Computed values

mBJ run on cubic BiF3 finished: mh* (harmonic average over directions) = 2.721 m_0
HSE06 run on O1 Pb1, nanosheet finished: electron affinity = 1.77 eV
r2SCAN+D3(BJ) run on Au1 Cd1 Nd1 in P6_3/mmc (remark: doubtful: the run may have ended in a false, metastable or unconverged electronic or spin state) finished: net magnetization = 1.12 μB per atom
PBEsol run on Fe4 Pd1 in Fmmm finished: calculated density = 9.137 g/cc, ⟨dNN⟩ = 2.418 Å, cell length a = 2.931 Å, lattice parameter b = 4.110 Å, lattice parameter c = 19.90 Å, mean bond length between the Pd site and its 8 nearest neighbours = 2.554 Å
PBE run on GaAl2P2As in Imm2, +3% shear strain between [001] and [100] finished: computed energy band gap = 1.47 eV
PBE run on KNaPdF4 in Fmm2 finished: cell volume per atom = 16.7 Å3/atom
r2SCAN run on Al8 As7 Sb1 in Pm finished: shortest Sb–neighbor distance in the first coordination shell = 2.596 Å, longest Sb–X distance (X = first-shell neighbor) = 2.637 Å
PBE run on In5PAs2Sb2 in R3m, -1% biaxial strain in the (0001) plane finished: E(ε) − E(0) = 1.888 meV/atom, half-trace of the in-plane stress tensor (compression negative) = -0.958 GPa
PBE run on Al1 As2 Ga3 P2 in Amm2, +1.2% uniaxial strain along [010] finished: cell volume per atom = 22.4 Å3/atom
PBEsol run on Na3 P1 in Fm-3m, on the lattice of Na3As finished: computed minimum vertical band gap = 0.365 eV
PBEsol run on Ga2AlBN4 in P3m1 finished: cell volume per atom = 9.8 Å3/atom
r2SCAN run on Ag3 Cu2 Ni1 Sn2 in Pmm2, -0.75% biaxial strain in the (001) plane finished: computed energy band gap = 0.00 eV
PW91 run on C2 Si1 Ta1 in P6_3mc finished: E_form = 0.06 eV per atom
PBEsol run on As1 B3 Ga3 N5 in Cm, +2.4% uniaxial strain along [100] finished: longest N–X distance (X = first-shell neighbor) = 1.850 Å, mean transverse strain ε_trans = -0.803 %
PBEsol run on Mo1 S3 Te1 Ti1 in P3m1 finished: computed energy band gap = 0.00 eV
PBEsol run on Hf1 Mn6 Sn6 in P6/mmm, -1.5% uniaxial strain along [0001] finished: net magnetization = 0.97 μB per atom
GFN1-xTB (tight binding) run on Al1 As1 In1 P1 in P3m1, -0.5% biaxial strain in the (0001) plane finished: cell volume per atom = 23.6 Å3/atom
RPBE+D3 run on Ga6 S3 Se2 Te1 in Cm finished: computed minimum vertical band gap = 1.090 eV
HSE06 run on FeCr2Se4 in Fd-3m finished: net magnetization = 0.29 μB per atom
PBE run on Mn1 Ni1 Te4 Zn2 in Pmm2 (remark: doubtful: the k-mesh, or the interpolation on it, may be too coarse) finished: net magnetization = 0.41 μB per atom
PBE run on Bi1 Sb3 Te6, nanosheet, +3% biaxial strain in its plane finished: ionization energy = 5.27 eV
optB86b-vdW run on CsCl-type TlBr in Pm-3m finished: mh* (harmonic average over directions) = 0.363 m_0 [measured: hole mass = 0.7 m_e (cubic, polaron)]
PBE run on Ni2GeSi in Pmm2 finished: cell volume per atom = 13.8 Å3/atom
PBEsol run on normal spinel MnGa2O4 (remark: doubtful) finished: mh* (harmonic average over directions) = 3.742 m_0
PBE0@PBE run on As3 P1 S12 Zr2 in Pm, +2.25% shear strain between [001] and [010] finished: computed minimum vertical band gap = 2.677 eV
PBE run on Pt1 Ru3 in Pm-3m finished: electronic density of states near the Fermi level (within about 0.2 eV) = 1.074 states/eV per atom, average vF = 5.762 10⁵ m/s, Hill-averaged shear modulus GH = 183.2 GPa, Young's modulus (Voigt–Reuss–Hill average) = 456.9 GPa, c11 = 482.0 GPa, c12 = 210.9 GPa
PBE run on Mg1 O6 Sc2 Si1 in P-6m2 (remark: without LO-TO splitting) finished: maximum zone-center phonon frequency (no LO-TO splitting) = 1008 1/cm
PBE run on Ga1 Mn3 in P2_1/m, +1% biaxial strain in the (010) plane finished: E(ε) − E(0) = 2.233 meV/atom, half-trace of the in-plane stress tensor (compression negative) = 3.071 GPa
PET-OMat-S (machine-learned potential) run on AlSb in F-43m, at 4.5 GPa (remark: without LO-TO splitting) finished: maximum zone-center phonon frequency (no LO-TO splitting) = 332 1/cm [measured: AlSb (F-43m) at ambient pressure: highest zone-centre phonon = 319 cm⁻¹ (infrared reststrahlen reflectivity)]
PBE run on Ni4 Ta1 Ti1 in F-43m finished: cell length a = 6.742 Å, calculated density = 10.05 g/cc, ⟨dNN⟩ = 2.519 Å
MACE-MPA-0 (machine-learned potential) run on As4 In5 P1 in I-4 finished: cell volume per atom = 29.0 Å3/atom
PBEsol run on ScAlN2 in R-3m finished: static k value = 31.4